DFT results

## BiInS3 [Cmc21]
DD-RSH-CAM with spin-orbit coupling results
calculated bandgap energy: 1.8 eV
experimental value: BiInS3 (Pnma): band gap 1.3 eV (film, 500 nm, optical absorption)

## GaMg2AgS4(110) [I-42m, tetragonal]
DD-RSH-CAM, as a correction to r2SCAN results
electron affinity (EA) from the DD-RSH-CAM hybrid functional: 3.35 eV
DD-RSH-CAM ionization potential of the most stable surface: 7.44 eV

## Fe19Si12O48(100) [P-1, triclinic]
r2SCAN meta-GGA results
vacuum work function: 5.3 eV

## Bi2Sr4O [I4/mmm, tetragonal]
r2SCAN+rVV10 results
elongation of the Wulff shape: 1
flatness of the crystal's equilibrium form: 1.41
Wulff area fraction of the main facet family: 37 %
weighted surface energy of the Wulff shape: 0.669 J/m²
formation energy of a 5 nm nanoparticle: -1.565 eV atom⁻¹
sphericity of the Wulff shape: 0.90

## SrTeO3 [P21/c]
derived from a search for surface states (r2SCAN) results
semi-local surface gap normalised to the bulk value, E_g,surf/E_g,bulk: 99 %

## InVO4 [Cmcm]
HSE06 hybrid DFT results
formation energy from the elements: -2.1 eV atom⁻¹

## Cu8Ge3 [R-3c, rhombohedral]
r2SCAN+rVV10 results
calculated bandgap energy: 0.0 eV

## Ir4ThLu [F-43m, cubic]
r2SCAN, from the Fermi surface results
average plasma frequency: 3.48 eV

## bismuth orthoborate [P2_1/c, monoclinic]
r2SCAN+rVV10 results
volume per atom: 13 Å³ per atom
experimental value: volume 13.07 Å³/atom (diffraction)

## Mn8Si2B3(001) [Pmmn, orthorhombic]
r2SCAN meta-GGA results
surface energy: 2.1 J/m²

## Mn2Ta3 [P4/mmm, tetragonal]
r2SCAN meta-GGA results
formation energy from the elements: -0.1 eV atom⁻¹

## MgNiSb2 [P-3m1]
r2SCAN meta-GGA results
crystallographic density D_x: 6.41 g/cm³
energy relative to the most stable decomposition products: 84 meV atom⁻¹
crystal binding energy relative to isolated atoms: 3.13 eV atom⁻¹
total DOS at the Fermi energy: 0.41 per eV per atom

## Li2Sn3P4O14 [P-1, triclinic]
HSE06 hybrid DFT results
formation energy from the elements: -2.1 eV atom⁻¹

## NiLaB3O7 [Cmme, orthorhombic], gap: HSE06, wavelength: 589, thickness: 500
an independent-particle absorption spectrum (r2SCAN+U, shifted to HSE06's gap) results
calculated absorption onset offset E_onset − E_g: 0.16 eV
refractive index n (λ = 589 nm): 1.87
optical anisotropy Δn (589 nm): 0.027

## α-lithium ditellurite
r2SCAN+D4 results
volume per atom: 14 Å³ per atom
experimental value: volume 13.79 Å³/atom (diffraction)

## Ti4MgCa23O32 [Cmmm, orthorhombic]
r2SCANh results
volume per atom: 14 Å³ per atom

## IrMgO4(010) [Cmmm, orthorhombic]
PET-MAD, on structures that it relaxed and DFT didn't results
remark: on (010), next to O
MLIP energy of adjacent coadsorbed H2O fragments (MLIP-relaxed structures): 0.24 eV

## Y4Si3 [I-43d, cubic], interstitial O atom
r2SCAN meta-GGA results
E_b of one added O atom: 3.83 eV
ΔV_rel(O_i): 9.4 Å³
ΔM_tot of the cell on adding one O atom: 0.00 μB

## Ga4HgSb4Te [R3m, rhombohedral]
HSE06+D3 results
calculated direct band gap: 0.79 eV
calculated band gap including spin-orbit coupling: 0.52 eV
crystallographic density D_x: 6.33 g/cm³
energy relative to the most stable decomposition products: 10 meV atom⁻¹

## La2C3N6 [C2/m, monoclinic]
r2SCAN+rVV10 results
volume per atom: 15 Å³ per atom

## ZrHf4N4 [I4/m, tetragonal]
r2SCAN meta-GGA results
formation energy from the elements: -1.7 eV atom⁻¹

## Co2La [P6/mmm, hexagonal]
r2SCAN meta-GGA results
magnetic moment: 0.0 Bohr magnetons per atom

## Zn4CdTe4Se [Imm2, orthorhombic]
an optimally tuned hybrid (PBE-based, with a spin-orbit correction) results
calculated band gap indirectness (E_dir − E_g) from the optimally tuned hybrid: 0.00 eV

## Er2CN3Br(201) [Cmmm, orthorhombic]
band alignment in G0W0 (on r2SCAN's bands) results
remark: 4f levels left out
G₀W₀ ionisation potential (IP): 5.55 eV
electron affinity from one-shot GW: 2.23 eV
G0W0 driving force for photocatalytic hydrogen evolution at pH 7: 1.80 eV
hole driving force for water oxidation (G0W0, pH 7): 0.29 eV
min(HER margin, OER margin) at pH = 7 (G0W0, lowest-energy facet): 0.29 eV